SCAN predicts that InAl3N3As in R3m (biaxially strained by -0.75% in the (0001) plane) has a density of states within about 0.2 eV of the Fermi level of 0.132 states/eV per atom.

PBEsol predicts that Ag2Ir5 in I4/mmm has a density of states within about 0.2 eV of the Fermi level of 0.793 states/eV per atom, a shear modulus (Hill average) of 127.8 GPa, a Young's modulus (Hill average) of 329.2 GPa, an elastic constant C11 of 530.8 GPa, an elastic constant C12 of 130.7 GPa and an elastic constant C13 of 175.4 GPa.

HSE06 gives ScCo3B2 in P6/mmm a density of states within about 0.2 eV of the Fermi level of 0.283 states/eV per atom.

HSE12 predicts that zirconium monogermanide in Cmcm (biaxially strained by -3% in the (001) plane) has a density of states within about 0.2 eV of the Fermi level of 0.246 states/eV per atom, a mean Fermi velocity of 4.651 10⁵ m/s, an energy relative to the unstrained cell of 28.02 meV/atom and a mean in-plane stress, positive in tension of -8.421 GPa.

LDA predicts that cobalt digermanide in Fm-3m has a density of states within about 0.2 eV of the Fermi level of 0.436 states/eV per atom and a mean Fermi velocity of 6.180 10⁵ m/s.

mBEEF gives CuMn2SnO6 in R3 a density of states within about 0.2 eV of the Fermi level of 0.724 states/eV per atom, a spin polarisation near the Fermi level of -5.68 % and a largest spin moment on one atom of 3.904 μB.

optB88-vdW predicts that PdAu2Sn4 in R-3m (+2% axial strain in the [0001] direction) has a density of states within about 0.2 eV of the Fermi level of 0.447 states/eV per atom, an energy relative to the unstrained cell of 0.821 meV/atom and a uniaxial stress, positive in tension of 0.629 GPa.

LDA predicts that FeCu2Sn4 in I4/mmm has a density of states within about 0.2 eV of the Fermi level of 0.486 states/eV per atom.

HSE06 gives BaCuSi in P63/mmc a density of states within about 0.2 eV of the Fermi level of 0.540 states/eV per atom.

LDA predicts that alpha-cobalt in P63/mmc (+3% [1-100]/[0001] shear strain) has a density of states within about 0.2 eV of the Fermi level of 0.825 states/eV per atom, a mean Fermi velocity of 3.607 10⁵ m/s, a spin polarisation near the Fermi level of -63.80 %, a largest spin moment on one atom of 1.606 μB, an energy relative to the unstrained cell of 3.408 meV/atom and a shear stress of 3.551 GPa. As measured, unstrained Co (P63/mmc) has an ordered moment of 1.71 μB (powder, for Co).

WC predicts that Cd2PtAg in P4/mmm (on the lattice of Mg2PtAg) has a density of states within about 0.2 eV of the Fermi level of 0.341 states/eV per atom.

AM05+SOC predicts that PdNi2Ga in P4/mmm has a density of states within about 0.2 eV of the Fermi level of 0.969 states/eV per atom, a largest spin moment on one atom of 0.328 μB and a largest orbital moment on one atom, in size of 0.024 μB.

LDA predicts that Ta5Pt in C2/m (+1.5% biaxial strain in the (100) plane) has a density of states within about 0.2 eV of the Fermi level of 0.714 states/eV per atom.

LDA gives MnNi7 in Fm-3m (biaxially strained by -2.25% in the (001) plane) a density of states within about 0.2 eV of the Fermi level of 1.467 states/eV per atom, a spin polarisation near the Fermi level of -42.74 % and a largest spin moment on one atom of 2.960 μB.

PBEsol predicts that B2 iron monosilicide (+2% biaxial strain parallel to (111), zero out-of-plane strain) has a density of states within about 0.2 eV of the Fermi level of 0.355 states/eV per atom, an energy relative to the unstrained cell of 13.99 meV/atom and a mean in-plane stress, positive in tension of 10.32 GPa.

HSE06 predicts that TiNi2As2 in P-3m1 has a density of states within about 0.2 eV of the Fermi level of 0.401 states/eV per atom, an elastic constant C11 of 234.3 GPa, an elastic constant C12 of 133.2 GPa, an elastic constant C13 of 107.5 GPa, an elastic constant C33 of 204.4 GPa and an elastic constant C44 of 2.41 GPa.